Q: What does BEEF-vdW give for GeSn2Se2Te [P3m1] (remark: doubtful)?
A: The direction-averaged hole mass m_h (harmonic mean) is 0.216 m_0.

Task: estimate the r²SCAN+rVV10 result for LiSrN [P4_2/mmc, #131].
Answer: cell volume per atom 18.0 Å³/atom

Q: What does mBEEF give for Cu2PS4 [I-42m, #121]?
A: The calculated electronic band gap is 0.00 eV.

Task: estimate the PBEsol result for pyrite-type SnO2 [Pa-3] (-0.5% uniaxial strain along [111]) (remark: without LO-TO splitting).
Answer: ω_max(Γ) 633 cm-1
Experiment gives unstrained SnO2 (rutile, P42/mnm) a highest zone-centre phonon of 779.2 cm⁻¹ (powder, Raman).

Task: estimate the r²SCAN result for FeNi5 [Cmmm, #65] (fixed PdNi5 cell).
Answer: D(E) averaged from about 0.2 eV below to about 0.2 eV above E_F 0.707 states/eV per atom, spin polarisation near the Fermi level -56.27 % and largest single-site spin moment (m_max) 3.234 μ_B

Q: What does optB88-vdW give for CaCo2SiSb [I4mm] (+2.4% biaxial strain in the (001) plane, other dimensions held)?
A: The D(E) averaged from about 0.2 eV below to about 0.2 eV above E_F is 0.777 states/eV per atom.

Q: What does PET-OMat-S+D3(BJ) (machine-learned potential) give for HfZrNiS4 [Cm, #8] (biaxially strained by -1% in the (001) plane)?
A: The wavenumber of the lowest-lying optical phonon at the Brillouin zone centre (negative if imaginary) is 96.62 cm-1.

Task: estimate the EAM (force field) result for WCu5 [R32].
Answer: wavenumber of the lowest-lying optical phonon at the Brillouin zone centre (negative if imaginary) -31.71 cm-1

Task: estimate the LDA result for CrNi2 [P63/mmc].
Answer: formation energy from the elements 0.04 eV atom⁻¹

Task: estimate the LDA result for magnesium sulfide [P4_2/mnm, #136].
Answer: wavenumber of the lowest-lying optical phonon at the Brillouin zone centre (negative if imaginary) 38.44 cm-1

Task: estimate the r²SCAN result for CoMnO3 [R3, #146] (fixed CoNbO3 cell) (remark: doubtful: the run may have ended in a false, metastable or unconverged electronic or spin state).
Answer: wavenumber of the lowest-lying optical phonon at the Brillouin zone centre (negative if imaginary) 119.6 cm-1

Task: estimate the HSE06 result for TaW2CN2 [C2, #5] (at 5 GPa).
Answer: D(E) averaged from about 0.2 eV below to about 0.2 eV above E_F 0.274 states/eV per atom